Computed values

- La4AuGa [P4/mmm]: GGA-PBEsol ΔHf -0.42 eV per atom
- Sr3ZnN2O [P4/mmm]: LAK (remark: doubtful: it includes the strain energy of another functional's geometry) ΔHf -1.36 eV per atom
- ilmenite-type TiMnO3: HSE (remark: not the ground state) average volume per atom 10.8 Å³/atom [experiment: volume 10.89 Å³/atom (diffraction)]
- Ti2WMoS2Se6 [Pmm2], +1% biaxial strain in the (010) plane: rVV10 density of states within about 0.4 eV of the Fermi energy 0.591 states/eV per atom, E_strained − E_unstrained 2.255 meV atom⁻¹, mean in-plane stress σ∥ (positive = tensile) 1.679 GPa
- HfNb3Sn2 [Amm2]: GGA-PBEsol average volume per atom 19.2 Å³/atom
- 4H-Ge: Tersoff (force field) average volume per atom 22.6 Å³/atom [experiment: Ge (Fd-3m): volume 22.63 Å³/atom (298 K, diffraction)]
- CrNiIrPt [Pmmm]: GGA-PBEsol ΔHf -0.12 eV per atom
- TiTaNbMo3 [Cmm2]: r2SCAN+rVV10 average volume per atom 16.3 Å³/atom